{"formula": "AgCd2GaS4", "sg": "I-42m", "xc": "r2SCAN", "calculated band gap [eV]": 1.43, "measured": "AgCd2GaS4 (Pmn21): band gap = 2.28 eV (single crystal, 297 K, optical absorption edge)"}
{"formula": "orthorhombic GaInSc2N4", "sg": "Imm2", "xc": "PBEsol", "calculated band gap [eV]": 1.66}
{"formula": "tetragonal Al4Co3", "sg": "I4/mmm", "case": "biaxially strained by +1.5% in the (001) plane", "xc": "PBEsol+SOC", "calculated band gap [eV]": 0.00}
{"formula": "Mn3NbZn8", "sg": "P3m1", "case": "at 15 GPa", "xc": "PBEsol+DMFT", "calculated band gap [eV]": 0.00}
{"formula": "tetragonal RuTa", "sg": "P4/mmm", "case": "ε_[001] = -1.5%, uniaxial", "xc": "r2SCAN", "calculated band gap [eV]": 0.00}
{"formula": "rhombohedral TiZrSe2H2Br2", "sg": "R3m", "case": "-2.25% (0001) biaxial strain, out-of-plane dimension fixed", "xc": "GW (G0W0 from r2SCAN)", "calculated band gap [eV]": 2.37}
{"formula": "RbPbBr3", "sg": "R-3c", "xc": "HSE06", "calculated band gap [eV]": 2.85}
{"formula": "Ni", "sg": "Fm-3m", "case": "+1.5% uniaxial strain along [111], other dimensions held", "xc": "r2SCAN", "calculated band gap [eV]": 0.00, "measured": "unstrained Ni (Fm-3m): band gap = 0 eV (a metal, no gap)"}
{"formula": "rhombohedral Mn2Sb3", "sg": "R-3c", "xc": "HSE06", "calculated band gap [eV]": 0.00}
{"formula": "triclinic AlTa2HfC4", "sg": "P1", "case": "50% unlike-species pairs, P1 ordering", "xc": "PBEsol", "calculated band gap [eV]": 0.00}
{"formula": "tetragonal AlAgGeS4", "sg": "I-4", "case": "+2% strain along the [001] axis, no transverse cell relaxation", "xc": "vdW-DF-C09", "calculated band gap [eV]": 2.11}
{"formula": "FeCoPd4Ni5", "sg": "Cm", "case": "+1.5% biaxial strain in the (001) plane", "xc": "BEEF-vdW", "calculated band gap [eV]": 0.00}
{"formula": "Mo2Co3Si", "sg": "P63/mmc", "case": "on the lattice of Mn2Co3Si", "xc": "HSE06", "calculated band gap [eV]": 0.00}
{"formula": "Ga2Al5P4As3", "sg": "R3m", "case": "on the lattice of In2Al5P4As3", "xc": "PBEsol", "calculated band gap [eV]": 1.19}
{"formula": "trigonal Cs6OSe2", "sg": "P-3m1", "xc": "HSE06", "calculated band gap [eV]": 2.75}
{"formula": "tetragonal Au2HgMg3", "sg": "P4/mmm", "xc": "HSE06", "calculated band gap [eV]": 0.00}